Calculated properties

crystal; symmetry; functional; Δn; refractive index n; experiment
stannite Cu2MgSnS4; -; r2SCAN, of the electrons alone, at long wavelengths; 0.177; 2.772; -
In4SnSe4; Pa-3; r2SCAN, of the electrons alone, at long wavelengths; 0.000; 2.989; -
Pb2Ti3O8; C2/m; r2SCAN, of the electrons alone, at long wavelengths; 0.129; 2.391; -
defect chalcopyrite CdGa2Te4; -; HSEsol, of the electrons alone, at long wavelengths; 0.023; 2.889; refractive index 3 (spectroscopic ellipsometry)
SrSnGeO5; P-1; r2SCAN, of the electrons alone, at long wavelengths; 0.053; 1.863; -
La3BiO7; Cmcm; r2SCANh, of the electrons alone, at long wavelengths; 0.014; 2.073; -
baddeleyite-type NbON; -; r2SCANh, of the electrons alone, at long wavelengths; 0.292; 2.936; -
gamma-Ca2SiO4; Pnma; r2SCAN, of the electrons alone, at long wavelengths; 0.018; 1.680; size of the birefringence 0.012 (γ), refractive index 1.654 (powder, at 589 nm, greatest principal value, petrographic microscope)